crystal & space group & system & theory & remark & result & measured \\
\hline
B1 KI & - & pressure: 3 GPa & GGA-PBEsol & - & isotropic shear modulus μ (Hill approximation) 8.14 GPa; Hill-averaged Young's modulus 22.09 GPa; c$_{11}$ 64.66 GPa; c$_{12}$ 6.33 GPa; c$_{44}$ 2.11 GPa & KI (Fm-3m) at ambient pressure: Young's modulus = 14 GPa, C11 = 27.6 GPa (295 K); KI (cubic, Fm-3m) at ambient pressure: C44 = 3.7 GPa (single crystal, 298 K); KI (rock salt, Fm-3m) at ambient pressure: shear modulus = 5.91 GPa (single crystal, 300 K, Hill average of single-crystal constants, ultrasonic pulse); KI (rocksalt, Fm-3m) at ambient pressure: C12 = 4.3 GPa \\
Heusler LuPd2In & Fm-3m & - & PET-OMAD-S (machine-learned potential) & without LO-TO splitting & maximum zone-center phonon frequency (no LO-TO splitting) 134 cm^-1 & - \\
ZnSiN$_{2}$ & P3m1 & +2% biaxial (10$\bar{1}$0) strain at constant perpendicular cell length & GGA-PBE & - & directionally averaged hole effective mass (harmonic mean) 0.477 m_0; elastic strain energy 10.07 meV per atom; average in-plane stress (tensile positive) 7.232 GPa & - \\
Sn$_{2}$SbAs & P4/mmm & - & AM05 & doubtful & density of electronic states g(E) within roughly 0.4 eV on either side of the Fermi level 0.402 states/eV per atom & - \\
ZrWC$_{2}$ & P$\bar{6}$m2 & - & GGA-PBEsol & - & softest optical mode frequency at q = 0 (negative if unstable) 168.7 cm^-1; 300 K lattice-scattering resistivity in the basal plane 30.61 uOhm cm; c-axis resistivity due to electron-phonon scattering at 300 K 15.86 uOhm cm; electron-phonon interaction constant lambda 0.294; mean free path of electrons at 300 K 13.18 nm & - \\
Cu & Fm$\bar{3}$m & uniaxially strained by +2% along [111] & r²SCAN & - & volume per atom 12 Å³/atom & unstrained Cu (Fm-3m): volume = 11.81 Å³/atom (diffraction) \\
rock-salt NaCl & Fm-3m & +0.75% biaxial strain in the (001) plane & optB88-vdW & - & volume per atom 22 Å³/atom & unstrained NaCl (Fm-3m): volume = 22.43 Å³/atom (298 K, diffraction) \\
w-BN & P63mc & - & PET-OMat-S (machine-learned potential) & - & softest optical mode frequency at q = 0 (negative if unstable) 456.4 cm^-1; average κ$_{L}$ at 300 K 629.2 W/mK; κ$_{L}$ perpendicular to c at 300 K 650.3 W/mK; κ$_{L}$ along the c axis at 300 K 586.9 W/mK; directionally averaged lattice thermal conductivity at 300 K without isotope scattering 1170 W/mK & BN (F-43m): thermal conductivity = 760 W/(m K) (300 K); BN (P63/mmc): thermal conductivity = 420 W/(m K) (in the basal plane, 295 K, time-domain thermoreflectance); BN (hexagonal, P63/mmc): thermal conductivity = 1.7 W/(m K) (polycrystal, along c, 298 K, pyrolytic BN, textured) \\
VMoN$_{2}$ & Imm2 & - & GGA-PBEsol & - & volume per atom 9 Å³/atom & - \\
ScY$_{2}$AlN$_{4}$ & Cmmm & - & GGA-PBEsol & - & softest optical mode frequency at q = 0 (negative if unstable) -214.9 cm^-1 & - \\
rock-salt TiC & Fm-3m & - & GGA-PBE & - & volume per atom 10 Å³/atom & volume = 10.13 Å³/atom (diffraction) \\
rock-salt RbBr & Fm$\bar{3}$m & pressure: 1.5 GPa & GW (G0W0@PBE) & - & calculated minimum direct band gap 6.964 eV & RbBr (rocksalt, Fm-3m) at ambient pressure: band gap = 7.4 eV \\